Computed values

When NbTaNa$_{2}$O$_{6}$ (P4/mmm, #123) is calculated with DFT-PBE, the ρ$_{calc}$ is 5.488 g/cm^3, the mean nearest-neighbour (NN) spacing is 2.149 Å, the a is 3.977 Å, the c-axis length is 7.954 Å and the shortest Nb–X distance (X any atom) is 1.985 Å.
When antiperovskite CdCNi3 (Pm-3m) is calculated with MACE-MPA-0 (machine-learned potential), the average volume per atom is 11.5 A^3/atom.
We ran HSE06@PBE on GeZr$_{3}$O$_{8}$ (Pmm2, #25) and found that its calculated smallest direct gap is 3.798 eV.
We ran DFT-PBEsol on Sc3InAlN5 (Cm) (on the lattice of Sc3GaAlN5) and found that its ε(0) is 34.0.
We ran DFT (LDA) on tin (Fm$\bar{3}$m, #225) (+1.2% axial strain in the [111] direction) (remark: doubtful: the k-mesh, or the interpolation on it, may be too coarse) and found that its E$_{strain}$ is -0.965 meV/atom and its longitudinal stress in uniaxial tension (+) or compression (−) is -0.640 GPa.
We ran MACE-MPA-0+D3(BJ) (machine-learned potential) on bulk Janus 3R-MoSSe (-3% biaxial strain parallel to (0001), zero out-of-plane strain) and found that its softest optical mode frequency at q = 0 (negative if unstable) is 206.4 1/cm.
We ran DFT-PBE on thortveitite-type indium disilicate (under biaxial strain of +0.75% in the (100) plane) and found that its E$_{strain}$ is 0.838 meV/atom and its mean biaxial stress (tension positive) is 1.689 GPa.
We ran PET-OMat-S (machine-learned potential) on PtCo$_{2}$Fe$_{3}$ (P4/mmm, #123) and found that its elastic constant C$_{44}$ is 106.2 GPa, its Poisson's ratio (Voigt–Reuss–Hill average) is 0.325, its longitudinal acoustic velocity (polycrystalline average) is 5.170 km s⁻¹, its isotropic aggregate V$_{S}$ is 2.634 km s⁻¹ and its Debye temperature derived from elastic moduli is 380.6 K.
We ran HSE06@PBE on matlockite-type BaFI (P4/nmm) (-0.8% uniaxial strain along [100]) and found that its calculated band gap is 4.77 eV.
We ran AM05 on simple cubic arsenic and found that its average volume per atom is 19.4 A^3/atom. Experimentally, As (R-3m) has a volume of 21.30 Å³/atom (4 K, diffraction).
When ordered MoS$_{0.5}$Se$_{1.5}$ (P$\bar{3}$m1, #164) (P$\bar{3}$m1-type order, 20% pairs of dissimilar atoms) is calculated with GFN1-xTB (tight binding) (remark: doubtful: it relaxed to a cell whose proportions differ from the given one's by over 8%), the total-energy difference E − E(ordered P$\bar{6}$m2) is 9.397 meV/atom.
When a sheet of MoSTe is calculated with DFT-HSE06, the calculated band gap is 1.52 eV.